First-principles data

| formula | symmetry | case | theory | heat of formation [eV/atom] | experiment |
|---|---|---|---|---|---|
| calcium hafnate (CaHfO3) | Imma | - | r²SCAN | -3.63 | CaHfO3 (Pnma): formation enthalpy = -433 kcal/mol (298 K) |
| Ba2FeF6 | I4/mmm | - | r²SCAN+U | -3.64 | - |
| LiPdAu2Sn4 | P63mc | - | r²SCAN | -0.34 | - |
| W7Os3B2C6 | P-6m2 | - | r²SCAN | -0.14 | - |
| LaYCu2Te4 | C2/m | - | GGA-PBEsol | -0.93 | - |
| bismuth chromite (BiCrO3) | I-42d | - | PBE+U | -1.74 | - |
| Mg4MnTe4S | I-4 | - | r²SCAN+rVV10 | -1.03 | - |
| CePd2Sn2 | P4/nmm | - | r²SCAN | -0.80 | - |
| FLiBe (Li2BeF4) | R-3 | - | r²SCAN0 | -3.42 | formation enthalpy = -2273 kJ/mol (298 K, Kubaschewski's thermochemical tables) |
| dinickel silicide (Ni2Si) | C2/m | no spin | r²SCAN | -0.50 | Ni2Si (Pnma): formation enthalpy = -33.6 kcal/mol, or -0.486 eV/atom (298 K) |
| Li2NpN2 | P-3m1 | - | r²SCAN | -1.10 | - |
| Rh3O5F | Pmn21 | - | GGA-PBE | -0.87 | - |